formula & symmetry & method & remark & E$_{f}$ [eV/atom] & expt. \\
\hline
Al$_{3}$AsP$_{2}$ & P3m1, trigonal & PBEsol & - & -0.52 & - \\
InMgZr$_{2}$ & Pmmm, orthorhombic & PBEsol & - & -0.19 & - \\
Ge$_{3}$MoNbTi$_{3}$ & P4mm, tetragonal & PBEsol & - & -0.29 & - \\
Al$_{7}$As$_{6}$Sb & R3m, rhombohedral & r2SCAN & - & -0.56 & - \\
ordered Cd$_{0.75}$Zn$_{0.25}$S$_{0.25}$Te$_{0.75}$ & R3m, rhombohedral & AM05 & doubtful: it includes the strain energy of another functional's geometry & -0.41 & - \\
AuPO4 & I-4 & r2SCAN & doubtful: two programs disagree under PBEsol & -1.41 & - \\
B2 ReTi & - & r2SCAN & - & -0.43 & - \\
ordered Ta$_{0.5}$Nb$_{0.5}$C & P-6, hexagonal & PBEsol & - & -0.11 & - \\
Ag$_{3}$AuSe$_{2}$ & R-3m, rhombohedral & r2SCAN & - & -0.02 & Ag3AuSe2 (I4132): formation enthalpy = -77 kJ/mol (at 298 K, by galvanic cell measurements) \\
Rb2SrSnS4 & I-42m & LDA+SOC & doubtful: it includes the strain energy of another functional's geometry & -1.29 & - \\
IrN$_{2}$Pb$_{2}$Rh & Pmmm, orthorhombic & HSE06 & - & 0.50 & - \\
CaCd2ZnSe4 & R3m & WC & - & -0.84 & - \\
CaO$_{4}$Ru & I4$_{1}$/a, tetragonal & PBEsol & - & -1.64 & - \\
IrLiS$_{2}$ & R-3m, rhombohedral & HSE06 & - & -0.85 & - \\
AsCuPt$_{2}$ & Fm-3m, cubic & r²SCAN-L & - & -0.01 & - \\
Pt$_{2}$W & I4/mmm, tetragonal & TPSS & doubtful: it includes the strain energy of another functional's geometry & -0.18 & - \\
BaPPd & P6$_{3}$/mmc, hexagonal & HSE06 & - & -1.07 & - \\
Ca$_{2}$CuNPt & P4/mmm, tetragonal & HSE06 & - & -0.62 & - \\
Au$_{6}$SbSn & Fm-3m, cubic & r2SCAN & - & 0.08 & - \\
ordered Cs$_{1.5}$Li$_{1.5}$Bi & R-3m, rhombohedral & r2SCAN & - & -0.57 & - \\
Ag$_{2}$Ca$_{3}$Mg & P4/mmm, tetragonal & PET-MAD-S 1.6 (machine-learned potential) & - & -0.22 & - \\
Au$_{3}$SiSr$_{2}$ & Pmm2, orthorhombic & rMS-RPBEl & - & -0.65 & - \\
MgAu2Se4 & I41/a & LDA & doubtful: it includes the strain energy of another functional's geometry & -0.37 & - \\
BaGaBi & P3m1 & r2SCAN & - & -0.74 & - \\